GGA-PBE run on hexagonal La2ScAlO6 in P-6m2 finished: electron effective mass = 1.02 electron masses
rSCAN run on orthorhombic IrAgCu in Imm2, at 3 GPa finished: density of states within about 0.2 eV of the Fermi level = 0.631 states/eV per atom, mean Fermi velocity = 5.118 10⁵ m/s
r²SCAN run on Mg5Co9As7 in P-6 finished: density of states within about 0.4 eV of the Fermi level = 0.683 states/eV per atom
r²SCAN run on tetragonal MgCr2O4 in I41/amd finished: volume = 10.3 Å³ per atom; vs experiment: volume 10.31 Å³/atom (diffraction)
Buckingham (force field) run on anatase TiO2, biaxially strained by -0.5% in the (110) plane finished: energy relative to the unstrained cell = 0.361 meV/atom, mean in-plane stress, positive in tension = -1.023 GPa
vdW-DF-C09 run on rhombohedral Y2Sc3N5 in R-3m, biaxially strained by -4.5% in the (0001) plane finished: volume = 11.6 Å³ per atom
DFT-LDA run on cubic Cs2AgYCl6 in Fm-3m, biaxially strained by -2% in the (001) plane finished: calculated band gap = 3.43 eV
GGA-PBEsol run on HfWN2 in P3m1 finished: density of states within about 0.2 eV of the Fermi level = 0.254 states/eV per atom, mean Fermi velocity = 2.351 10⁵ m/s
HSE06@PBE run on R-Nb2O5, +1% [010] uniaxial strain finished: calculated band gap = 4.04 eV; vs experiment: unstrained Nb2O5 (phase not stated): band gap 3.49 eV
RPBE run on hcp In in P63/mmc finished: lowest optical phonon at the zone centre (negative if imaginary) = 26.66 cm⁻¹
HSE06@PBE run on Sn3SiO8 in R-3, +2.4% biaxial strain in the (0001) plane finished: calculated band gap = 2.53 eV
r²SCAN run on trigonal SrCa2F6 in P-3m1, biaxially strained by -3.6% in the (0001) plane finished: mean electronic relative permittivity = 2.218
GGA-PBEsol run on hexagonal LaPd2Ga3 in P6/mmm finished: volume = 17.9 Å³ per atom; vs experiment: volume 18.29 Å³/atom (diffraction)
rSCAN run on rhombohedral GaAl in R-3m (remark: doubtful: it includes the strain energy of another functional's geometry) finished: energy relative to the Cm structure = 0.01 meV/atom
MACE-MPA-0 (machine-learned potential) run on trigonal Hf2SSe3 in P-3m1 (remark: doubtful: it includes the strain energy of another functional's geometry) finished: formation energy = -1.39 eV per atom
PBE+U run on tetragonal Sr4Ti2CrO10 in I4/mmm finished: volume = 12.8 Å³ per atom
GGA-PBEsol run on half-Heusler ZrCoBi (remark: without LO-TO splitting) finished: highest zone-center phonon = 225 cm⁻¹
GGA-PBEsol run on ZrNi4Zn in F-43m, -1.6% uniaxial strain along [001] finished: volume = 12.4 Å³ per atom
GGA-PBE run on O3-LiCoO2, biaxially strained by +1% in the (0001) plane (remark: without LO-TO splitting) finished: highest zone-center phonon = 561 cm⁻¹; vs experiment: unstrained LiCoO2 (rhombohedral layered, R-3m): highest zone-centre phonon 595 cm⁻¹ (Raman spectroscopy)
GGA-PBE run on monoclinic YSc2InN4 in P2/m, +0.5% [001] uniaxial strain (remark: doubtful) finished: static dielectric constant = 59.1
GGA-PBE run on SnZnS2, ultrathin sheet, in the unit cell of SnZnSe2 finished: hole mass (harmonic mean over directions) = 1.280 m_e
PET-OMAD-S (machine-learned potential) run on monoclinic NbMo3 in P2/m finished: bulk modulus = 234 GPa
GGA-PBE run on 3C-SiC in F-43m finished: energy relative to the R3m structure = 0.36 meV/atom
PBE+U run on monoclinic Cs2FeAs2O7 in Cc finished: largest spin moment on one atom = 3.730 μB